When hcp scandium (No. 194) is calculated with PET-MAD-S 1.6 (machine-learned potential), the GH is 34.81 GPa, the Hill-averaged Young's modulus is 84.09 GPa, the elastic modulus C11 is 97.11 GPa, the elastic modulus C12 is 26.80 GPa, the elastic modulus C13 is 24.16 GPa and the elastic modulus C33 is 88.17 GPa. Experimentally, it has a shear modulus of 29.4 GPa (298 K), a Young's modulus of 75.5 GPa (hcp), a C11 of 99.3 GPa (hcp, single crystal, 298 K), a C12 of 44.8 GPa (single crystal, 300 K), a C13 of 29.4 GPa (α, close-packed hexagonal, single crystal, 300 K) and a C33 of 107 GPa (295 K, measured values compiled by Hearmon).
When NbTaC2 (No. 164) is calculated with PET-OMAD-S (machine-learned potential), the GH is 163.2 GPa, the Hill-averaged Young's modulus is 411.5 GPa, the elastic modulus C11 is 468.7 GPa, the elastic modulus C12 is 117.3 GPa, the elastic modulus C13 is 213.4 GPa and the elastic modulus C33 is 613.3 GPa.
When pyrite-type ruthenium ditelluride is calculated with PET-OMAD-S (machine-learned potential), the GH is 69.85 GPa, the Hill-averaged Young's modulus is 173.2 GPa, the elastic modulus C11 is 227.1 GPa, the elastic modulus C12 is 53.23 GPa, the elastic modulus C44 is 60.32 GPa and the Poisson's ratio (Hill) is 0.240.
When CaCd (Pm-3m) (on the lattice of SrCd) is calculated with MACE-MPA-0 (machine-learned potential), the GH is 12.59 GPa, the Hill-averaged Young's modulus is 28.53 GPa, the elastic modulus C11 is 26.29 GPa, the elastic modulus C12 is 6.29 GPa, the elastic modulus C44 is 14.69 GPa and the Poisson's ratio (Hill) is 0.133.
We ran PBEsol on B1 barium sulfide and found that its GH is 26.51 GPa, its Hill-averaged Young's modulus is 66.83 GPa, its elastic modulus C11 is 105.9 GPa, its elastic modulus C12 is 16.89 GPa and its elastic modulus C44 is 18.48 GPa.
We ran PBEsol on AlInN2 (No. 166) (+1.12% shear strain between [1-100] and [0001]) and found that its GH is 134.6 GPa, its Hill-averaged Young's modulus is 334.1 GPa, its E(ε) − E(0) is 0.492 meV atom⁻¹, its stress in shear is 1.357 GPa and its Poisson's ratio (Hill) is 0.241.
When AlH3 (R-3c) is calculated with PBEsol, the GH is 47.31 GPa, the Hill-averaged Young's modulus is 99.90 GPa, the elastic modulus C11 is 86.80 GPa, the elastic modulus C12 is -9.53 GPa and the elastic modulus C13 is 19.25 GPa.
When InScN2 (No. 160) (+1.6% biaxial strain in the (0001) plane) is calculated with PBEsol, the GH is 47.06 GPa, the Hill-averaged Young's modulus is 125.9 GPa, the elastic modulus C11 is 216.5 GPa, the elastic modulus C12 is 100.0 GPa and the elastic modulus C13 is 81.15 GPa.